| Crystal | Space group | Case | Method | Remark | Result | expt. |
|---|---|---|---|---|---|---|
| hexagonal LaBr3 | - | O-for-Br substitution (O_Br), dopant: O, 8.33% | hybrid DFT (HSE06) | doubtful: the cells may differ in a second way, such as a distortion that only some of them made, so their differences needn't come from the stated change | calculated widest gap near the Fermi level 2.332 eV; calculated gap between filled and empty levels 2.127 eV | undoped LaBr3 (P63/m): band gap 5.9 eV |
| indium aluminum arsenide (InAl2As3) | Cmc21 | Se-for-As substitution (Se_As) (next to 3 Al and 1 In), dopant: Se, 5.56% | hybrid DFT (HSE06) | - | calculated widest gap near the Fermi level 1.720 eV; calculated gap between filled and empty levels 0.000 eV | - |
| delafossite ScCuO2 | R-3m | - | optB86b-vdW | - | calculated widest gap near the Fermi level 2.275 eV; calculated gap between filled and empty levels 2.275 eV | optical gap 3.88 eV (3-layer polytype, powder, UV-vis absorption spectra) |
| 2H-BaNiO3 | P63/mmc | Br substituting for O, 5.56% Br | hybrid DFT (HSE06) | - | calculated widest gap near the Fermi level 1.438 eV; calculated gap between filled and empty levels 0.569 eV; net spin moment of the cell 1 μB; largest spin moment on one atom 0.551 μB | - |